First-principles data

MoAlB MAB phase (space group Cmcm) was studied in DFT (PBEsol), where its volume per atom equals 11.5 Å^3/atom. In the lab, it shows a volume of 11.61 Å³/atom (diffraction).
Within MACE-MPA-0 (machine-learned potential), In<sub>3</sub>NPAs (space group No. 156) is found to have a volume per atom of 23.6 Å^3/atom.